Computed values

Crystal  Symmetry  System  Method  Remark  Result  lab value
monoclinic VHfS$_{4}$  P2/m  -  PBE  -  net magnetic moment 0.17 μB/atom  -
rhombohedral cadmium tin diarsenide  R-3m  (11-20) face, 4.0 Å thick layer  PET-OMAD-S (machine-learned potential)  -  surface energy 0.39 J/m2  -
α-zirconium  -  -  PBE  -  volume 23.4 Å³/atom  volume = 23.28 Å³/atom (diffraction)
pyrite-type platinum diphosphide  Pa-3  point defect Li$_{\mathrm{i}}^{×}$, 24-atom host supercell, Pt-rich regime  PET-OMat-S (machine-learned potential)  -  formation energy 1.00 eV  -
orthorhombic NiCoAs$_{2}$  Pnnm  (0 0 1) face, 5.4 Å thick layer  PET-OMat-S (machine-learned potential)  -  surface energy 1.11 J/m2  -
CsKSe3  Cm  -  PET-OMat-S+D3(BJ) (machine-learned potential)  -  elastic Debye temperature 139.6 K  -
WMoO2S2  P-6m2  In substituting for Mo, under -1% of biaxial strain in the (0001) plane (on the ordered crystal's own axes), 1 in 4  PBE+D3(BJ)  doubtful  density of states within about 0.4 eV of the Fermi level 0.260 states/eV per atom  -
tetragonal LaSi$_{2}$TaO$_{8}$  I-4m2  (1 0 0) face, 10.3 Å thick layer  SevenNet-0+D3(BJ) (machine-learned potential)  -  surface energy 0.66 J/m2  -